{"compound": "α-SnSe", "space_group": "Pnma", "system": "sheet, 4 layers", "method": "HSE06@PBE", "calculated minimum vertical band gap [eV]": 1.309, "lab value": "bulk SnSe (orthorhombic layered, Pnma): smallest direct gap = 1.06 eV (single crystal, 300 K, spectroscopic ellipsometry)"}
{"compound": "orthorhombic Zr₂SiGe (010) surface", "space_group": "Pmn2₁", "system": "21.0 Å slab", "method": "optB88-vdW", "N(E) within ~0.2 eV of EF [states/eV per atom]": 0.420}
{"compound": "hexagonal MoP (molybdenum phosphide)", "space_group": "P6̄m2", "system": "(112̄0) slab, 6.4 Å slab", "method": "optB88-vdW", "calculated Eg [eV]": 0.0, "lab value": "bulk MoP (P-6m2): band gap = 0 eV (a metal, no gap)"}
{"compound": "trigonal GeSSe", "space_group": "P3m1", "system": "substitutional Sb on the Ge site, 1/9 substitution", "method": "PBE+D3(BJ)", "ΔE_sub [eV]": 0.1}
{"compound": "trigonal Ga₃AlIn₂N₆ (gallium aluminum indium nitride)", "space_group": "P31m", "method": "PET-MAD-S 1.6 (machine-learned potential)", "E_f [eV atom⁻¹]": -0.6}
{"compound": "LaMgSi", "space_group": "I41md", "system": "(110) surface, 6.1 Å film", "method": "LDA", "work function φ [eV]": 3.7}
{"compound": "Ta2VB6", "space_group": "R-3m", "system": "Nb substituting for V, 1 in 4", "method": "r²SCAN", "ΔE_sub [eV]": -0.1}
{"compound": "fcc Ag (001) surface", "system": "14.2 Å slab", "method": "GGA-PBEsol", "N(E) within ~0.2 eV of EF [states/eV per atom]": 0.241}
{"compound": "rhombohedral LuScNi₂Sb₂ (lutetium scandium nickel antimonide)", "space_group": "R3m", "method": "GGA-PBE", "calculated Eg [eV]": 0.3}
{"compound": "hexagonal H₄NF (101̄0) surface", "space_group": "P6₃mc", "system": "7.5 Å slab", "method": "LDA", "ionisation energy [eV]": 7.1}
{"compound": "CsGaS2-mC16", "space_group": "C2/c", "method": "GGA-PBEsol", "calculated largest eigenvalue gap in the neighborhood of the Fermi level [eV]": 3.096, "calculated highest occupied to lowest unoccupied eigenvalue gap [eV]": 3.096}
{"compound": "monoclinic SnPbGe₂Se₄", "space_group": "Pm", "method": "LDA", "G_Hill [GPa]": 22.48, "isotropic Young's modulus in the Voigt–Reuss–Hill (VRH) scheme [GPa]": 56.77, "highest Gamma-point phonon wavenumber of the calculated cell [1/cm]": 214.5, "Voigt-Reuss-Hill Poisson ratio ν_VRH": 0.263}
{"compound": "rhombohedral BiSbSe₂Te", "space_group": "R3m", "system": "two-dimensional structure, 1-layer slab", "method": "r2SCAN+rVV10", "EA [eV]": 4.7}
{"compound": "tetragonal AgO (silver oxide)", "space_group": "P4₂/mmc", "system": "(101) slab, 11.1 Å slab", "method": "GGA-PBEsol", "work function φ [eV]": 5.5}
{"compound": "trigonal TiSSe", "space_group": "P3m1", "system": "two-dimensional structure, thickness of 2 layers", "method": "PBE+D3(BJ)", "cleavage energy [J/m^2]": 0.6}
{"compound": "rhombohedral Zr₂Rh₂BiSb (zirconium rhodium bismuth antimonide)", "space_group": "R3m", "method": "GGA-PBE", "E_f [eV atom⁻¹]": -0.9}
{"compound": "zinc-blende SiGe", "space_group": "F-43m", "system": "(110) surface, 9.8 Å film, hydrogen-capped", "method": "PET-OMat-S (machine-learned potential)", "excess energy per unit surface area vs. the bulk and free H₂ molecules [J/m^2]": 0.157}
{"compound": "orthorhombic ScAlPb₄Nb₂O₁₂", "space_group": "Amm2", "method": "GGA-PBE", "highest Gamma-point phonon wavenumber of the calculated cell [1/cm]": 853.0}
{"compound": "monoclinic Hf₂TiSnO₈ (hafnium titanium tin oxide)", "space_group": "Cm", "method": "GGA-PBEsol", "density [g/cm^3]": 6.828, "mean NN distance [angstrom]": 1.997, "cell parameter a [angstrom]": 11.05, "cell parameter along the b axis [angstrom]": 3.920, "c [angstrom]": 7.814, "angle β between the conventional lattice vectors a and c [°]": 110.6}
{"compound": "orthorhombic CdHg₃Te₄ (cadmium mercury telluride)", "space_group": "Pmm2", "system": "substitutional Al on the Hg site (site 1 of 4), 1/12 substitution", "method": "WC", "remark": "doubtful: it includes the strain energy of another functional's geometry", "ΔE_sub [eV]": -0.2}
{"compound": "tetragonal SrAg₂Si₂ (strontium silver silicide)", "space_group": "I4/mmm", "method": "SevenNet-0 (machine-learned potential)", "volume per atom [Å³/atom]": 21, "lab value": "volume = 20.11 Å³/atom (diffraction)"}
{"compound": "Ba₂AlSb (barium aluminum antimonide)", "system": "(010)-cut slab, ~10 Å thick, indexed on the ordered crystal's axes, outermost Sb replaced by As", "method": "GGA-PBEsol", "work function φ [eV]": 2.7}
{"compound": "trigonal Sr₂SbCl", "space_group": "P3m1", "system": "neutral Sb vacancy, supercell size: 36 atoms", "method": "HSE", "calculated highest occupied to lowest unoccupied eigenvalue gap [eV]": 0.684, "total magnetic moment per cell [μ_B]": 1, "largest local spin magnetic moment μ_spin [μ_B]": 0.020}
{"compound": "monoclinic BiSbSeTe₂", "space_group": "Pm", "system": "two-dimensional structure, 1-layer slab", "method": "PBE+D3(BJ)", "E_f [eV atom⁻¹]": -0.1}